Experimentally, BN (hexagonal, trilayer, P63/mmc) has a band gap of 6.2 eV (few layers, doped, 3 layers, 4.7 K, scanning tunnelling spectroscopy). According to LDA, a sheet of BN [Fmm2] (3 layers) has a computed bandgap energy of 3.70 eV. According to PBE+D3(BJ), a sheet of GeSSe [P3m1, #156] (number of layers: 1) (remark: doubtful: the gap is so narrow that the bands may be crossed or inverted) has a computed bandgap energy of 0.09 eV.